DFT results

Within GGA-PBEsol, BaHf2O6Pb [No. 123] (shear strain of +1.8% between the [100] and [001] directions) is found to have a strain energy of 1.135 meV per atom and a shearing stress of 1.442 GPa.
A sheet of SnGeSe4 was studied in RPBE+SOC, where its conduction band minimum below the vacuum level equals 5.29 eV.
Within GGA-PBE, BaMn2O3 [No. 65] is found to have a mean atomic volume of 16.0 Å³ per atom. In experiments on BaMn2O3 (Immm), the volume is 14.23 Å³/atom (diffraction).
O6Pb2SnZr [No. 123] was studied in GGA-PBEsol, where its electron effective mass equals 0.28 m₀.
InSe [P63/mmc] (started as wurtzite) was studied in PBE+D3(BJ), where its C44 equals 17.37 GPa and its structural energy difference relative to the P63/mmc form equals 161.7 meV per atom.
ordered Mg0.5Zn0.5Ga2O4 [No. 216] (+2.4% biaxial (110) strain at constant perpendicular cell length) was studied in GFN1-xTB (tight binding), where its strain energy equals 8.650 meV per atom and its mean in-plane normal stress in the tension-positive convention equals 4.808 GPa.
Ge2O6ScTa [No. 225] was studied in GGA-PBE (remark: doubtful), where its hole effective mass mh* harmonically averaged over directions equals 1.554 m₀.
gamma-CuTi [No. 129] was studied in GGA-PBEsol, where its mean atomic volume equals 13.8 Å³ per atom. Experimentally, it has a volume of 14.22 Å³/atom (diffraction).
Within GGA-PBEsol, ordered Cd0.5Zn0.5Te [No. 156] is found to have a hole effective mass mh* harmonically averaged over directions of 0.182 m₀, a VRH shear modulus G of 17.50 GPa, a Hill Young's modulus EH of 46.43 GPa, a C11 of 67.42 GPa and a C12 of 33.88 GPa.
Sc2Ta2Al3 [P6/mmm] (+0.5% biaxial strain in the (0001) plane) was studied in GGA-PBEsol, where its relative change in the (0001) interplanar spacing equals -0.208 %.
Within GGA-PBEsol, LaMnZn2 [P4/mmm] (-3% uniaxial strain along [100], other dimensions held) is found to have a net spin moment of 0.79 Bohr magnetons per atom.
CrO2Pt [No. 12] (uniaxially strained by +3% along [001], zero transverse strain) was studied in GGA-PBE, where its net spin moment equals 0.00 Bohr magnetons per atom.
Within GGA-PBE, spinel CdCr2S4 [Fd-3m] (-1% biaxial strain in the (001) plane) is found to have a mean atomic volume of 19.4 Å³ per atom. When unstrained CdCr2S4 (Fd-3m) is measured, the volume is 19.05 Å³/atom (diffraction).
Within GGA-PBEsol, ordered IrNiSi0.5Ge1.5 [No. 6] (under an applied pressure of 8 GPa) is found to have a mean atomic volume of 13.4 Å³ per atom.
Within GGA-PBEsol, SiGe [Ama2] (+0.8% uniaxial strain along [100]) is found to have a calculated direct band gap of 0.354 eV.
ordered Al0.5Ga0.5 [No. 123] (under an applied pressure of 4 GPa) was studied in rVV10, where its mean atomic volume equals 16.7 Å³ per atom.
barium iron tantalate (Ba2FeTaO6) [No. 123] (FM ordering) was studied in r²SCAN, where its net spin moment equals 0.47 Bohr magnetons per atom.
Co [Im-3m] was studied in GGA-PBE, where its mean atomic volume equals 11.1 Å³ per atom. Experiment gives Co (Fm-3m) a volume of 11.17 Å³/atom (diffraction).
Within MACE-MPA-0 (machine-learned potential), ordered Hf0.25Zr0.5Ti0.25O2 [No. 25] is found to have a formation energy of -3.35 eV/atom.
Within r²SCAN, SiC [P63/mmc] is found to have an electronic DOS in a window of about ±0.2 eV centered on the Fermi energy of 0.082 states/eV per atom and a structural energy difference relative to the P63mc form of 859.9 meV per atom.
Within PET-OMAD-S (machine-learned potential), NaYGe2O6 [P4/mmm] (at 4 GPa) is found to have a mean atomic volume of 10.2 Å³ per atom.
Within RPBE, cubic ClCsO4 [No. 216] is found to have a minimum optical phonon frequency ω_min at the Γ point (imaginary modes negative) of -29.34 cm⁻¹.
Within LDA, ordered Sc0.25Ga0.75N [No. 187] (under an applied pressure of 6 GPa) is found to have a calculated direct band gap of 1.452 eV.
triiron silicide (Fe3Si) [No. 225] was studied in GGA-PBE, where its minimum optical phonon frequency ω_min at the Γ point (imaginary modes negative) equals 256.3 cm⁻¹.
Within PET-OMat-S (machine-learned potential), TaZrC2 [R-3m] is found to have a minimum optical phonon frequency ω_min at the Γ point (imaginary modes negative) of 142.6 cm⁻¹.
Within GGA-PBEsol, MoN6W5 [No. 156] is found to have a mean atomic volume of 11.6 Å³ per atom.
A two-dimensional crystal of germanium(IV) sulfide (GeS2) (in-plane strain: +1.6%, biaxial) was studied in SCAN, where its strain energy equals 3.139 meV per atom and its average in-plane stress (tensile positive) equals 1.210 N/m.
NbS6SnTi [No. 156] (+2% uniaxial strain parallel to [11-20]) was studied in PBE+D3(BJ), where its a-axis lattice constant equals 3.465 Å, its c equals 16.99 Å, its crystallographic density Dx equals 4.198 g/cm^3, its mean NN distance equals 2.480 Å, its shortest center-to-vertex distance in the Sn coordination polyhedron equals 2.523 Å and its maximum first-shell bond length around tin equals 2.542 Å.
Within PBE0, ordered Hg0.5Zn0.5S0.5Se0.5 [No. 156] (-3.6% isotropic strain within the (10-10) plane) (remark: doubtful: the step to a band edge, which was taken from another method's bands, may not hold here) is found to have a calculated bandgap energy of 1.17 eV.
Ge2MoSi2V [No. 22] was studied in PET-OMat-S (machine-learned potential), where its mean atomic volume equals 14.2 Å³ per atom.
Within PBE0, LuBaPI2 [P-6m2] (at 6 GPa) is found to have a calculated bandgap energy of 1.79 eV.
Within revPBE, B2 ZrRu [Pm-3m] (at 20 GPa) (remark: without LO-TO splitting) is found to have a top zone-centre optical mode of 219 cm⁻¹.